{"compound": "Zn2SnGeP4 (114)", "space_group": "I-4", "method": "r2SCAN", "surface energy γ [J/m2]": 0.95}
{"compound": "Mg4In14Sb17", "space_group": "I-4m2", "method": "r2SCAN+rVV10", "calculated bandgap energy [eV]": 0.00}
{"compound": "SrCuAsF7", "space_group": "P21/m", "method": "r2SCAN", "mass density [g/cm3]": 3.83, "decomposition energy ΔE_d (compound minus competing phases) [meV per atom]": 42, "E_coh per atom [eV/atom]": 4.17}
{"compound": "Ag2HgGeTe4 (102)", "space_group": "I-42m", "method": "r2SCAN+D4", "surface energy γ [J/m2]": 0.34}
{"compound": "SrFe4Si2P2", "space_group": "P4/nmm", "method": "r2SCAN", "largest local moment [Bohr magnetons]": 2.76, "J_s [T]": 0.00, "unsigned degree of spin polarisation at E_F [%]": 0.00, "energetic preference for ferromagnetism over the lowest-lying alternative ordering [meV per magnetic atom]": -99}
{"compound": "RbTlI2Br2", "space_group": "Pnna", "system": "start: r²SCAN", "method": "derived from DFT (r2SCAN)", "E_g (r2SCAN starting point of G0W0) [eV]": 1.94}
{"compound": "AgI", "space_group": "P-421m", "method": "r2SCAN+rVV10", "formation energy [eV/atom]": -0.24, "expt.": "AgI (phase not stated): formation enthalpy -63.42 kJ/mol (electrochemical cell)"}
{"compound": "GaHfN2", "space_group": "P63mc", "method": "r2SCAN", "formation energy [eV/atom]": -0.87}
{"compound": "YFe5P3", "space_group": "Pnma", "method": "r2SCAN", "atomic volume [Å3/atom]": 13.3}
{"compound": "monoclinic GaAlO3", "method": "r2SCANh", "calculated E_g^dir [eV]": 5.08, "mass density [g/cm3]": 4.93, "decomposition energy ΔE_d (compound minus competing phases) [meV per atom]": 3, "expt.": "GaAlO3 (alloy, R-3c): band gap 6.45 eV (film, XPS energy-loss onset)"}
{"compound": "ZrF4 (zirconium(IV) fluoride)", "space_group": "C2/m", "system": "non-spin-polarized", "method": "r2SCAN+rVV10", "formation energy [eV/atom]": -4.02, "expt.": "ZrF4 (monoclinic, C2/c): formation enthalpy -1911.3 kJ/mol (298 K)"}
{"compound": "NbCr2C2", "space_group": "P-3m1", "method": "PBEsol", "bulk modulus [GPa]": 305}
{"compound": "NiIn4C2", "space_group": "P-3", "system": "non-spin-polarized", "method": "r2SCAN", "atomic volume [Å3/atom]": 19.5}
{"compound": "Li26AgBi9", "space_group": "P63/mcm", "method": "r2SCAN+rVV10, quasi-harmonic to first order", "average linear CTE at 300 K (r2SCAN) [ppm/K]": 22.9, "r2SCAN-calculated mean Grüneisen constant at 300 K": 1.02, "thermal pressure coefficient αK_T at 300 K calculated with r²SCAN [MPa/K]": 1.80}
{"compound": "GeTcO4", "space_group": "P21/c", "method": "HSE06", "calculated E_g^dir [eV]": 2.53, "mass density [g/cm3]": 6.41, "decomposition energy ΔE_d (compound minus competing phases) [meV per atom]": 18}
{"compound": "Ti2MnIr", "space_group": "P4/mmm", "method": "r2SCAN", "bulk modulus [GPa]": 226}